barium chromium nickel arsenide (BaCrNiAs2) (I-4m2, tetragonal) was studied in DFT (LDA), where its density of electronic states g(E) within roughly 0.4 eV on either side of the Fermi level equals 0.637 states/eV per atom, its spin polarization near EF equals 25.88 % and its largest atomic spin magnetic moment equals 2.185 μ_B.
Within DFT-HSE06, intermetallic AlAg (P-3m1, trigonal) (2/2 SL) is found to have a density of electronic states g(E) within roughly 0.4 eV on either side of the Fermi level of 0.226 states/eV per atom, a Voigt–Reuss–Hill shear modulus of 28.00 GPa, a Hill Young's modulus EH of 75.73 GPa, a Hill-averaged Poisson ratio of 0.352, a longitudinal wave velocity of the polycrystalline aggregate of 4.316 km/s and a transverse wave speed cT in a polycrystalline solid of 2.060 km/s.
cubic BaZrO3 (Pm-3m, cubic) was studied in HSE06+BSE, where its BSE refractive index at 589 nm equals 2.222.
ZnGeP2 (R3m, rhombohedral) was studied in DFT-r2SCAN, where its a-axis length equals 3.850 Å, its c lattice constant equals 18.75 Å, its calculated density equals 4.139 g/cc, its nearest-neighbor distance averaged over all atoms equals 2.309 Å and its Ge–neighbour distance averaged over the 4 closest atoms equals 2.385 Å. Experimentally, ZnGeP2 (chalcopyrite, I-42d) has a density of 4.17 g/cm³.
Within DFT-PBEsol, tin lead telluride (SnPbTe2) (P-3m1, trigonal) (1/1 SL) is found to have an atomic volume of 32.8 Å^3/atom.
L12 Pt3Ga was studied in DFT-PBEsol, where its atomic volume equals 14.7 Å^3/atom. In the lab, Pt3Ga (P4/mbm) shows a volume of 14.76 Å³/atom (diffraction).
Ag5Sn (Cmmm) was studied in DFT-r2SCAN, where its atomic volume equals 18.3 Å^3/atom.
Within DFT-r2SCAN, TlRbLi2Se2 (P4mm) is found to have an average electron effective mass of 0.56 m_0.